1. FeNiB2 (Amm2), +2% uniaxial strain along [010]: DFT (PBEsol) computed band gap 0.00 eV
2. LiSbSe2 (Cmme): DFT (r2SCAN) computed band gap 0.00 eV
3. TaNbO5 (Pmn21): RPBE computed band gap 2.24 eV
4. LaYO3 (P3m1): hybrid DFT (HSE06) computed band gap 5.43 eV
5. 3C-SiC (F-43m), +3.6% uniaxial strain along [110], other dimensions held: GW (G0W0@PBE) computed band gap 1.94 eV; vs measured: unstrained SiC (cubic 3C zincblende, F-43m): band gap = 2.4 eV
6. AlN3Sc2 (P-3m1): SCAN computed band gap 0.85 eV
7. MoO8TiV2 (Cmmm): DFT (PBE) computed band gap 0.00 eV
8. ordered Sn0.25Si0.75O2 (P2/m): GW (G0W0@PBE) computed band gap 5.36 eV
9. MoO6Re (P4212): r2SCAN+rVV10 computed band gap 0.00 eV
10. Mg2Zn2S3Se (Amm2), +1% biaxial strain in the (100) plane: HSE06@PBE computed band gap 2.98 eV
11. Na3NbO8 (I-42m), +2% biaxial (001) strain at constant perpendicular cell length: DFT (PBEsol) computed band gap 2.62 eV
12. HfSSe, 2D slab, +3.2% uniaxial strain along the shortest lattice vector: HSE06@PBE computed band gap 1.59 eV
13. O6Pb2SnTi (P4/mmm): DFT (PBE) computed band gap 1.88 eV
14. Br2V (P-3m1), same cell size and shape as VI2: PBE+D3(BJ) computed band gap 1.13 eV
15. ordered Ga0.75Al0.25P (Amm2): GW (G0W0@PBE) computed band gap 2.19 eV
16. GaInO3 (P63/mmc): HSE06+D3(BJ) computed band gap 2.91 eV; vs measured: GaInO3 (β-Ga2O3 type, C2/m): band gap = 3.3 eV (approximate)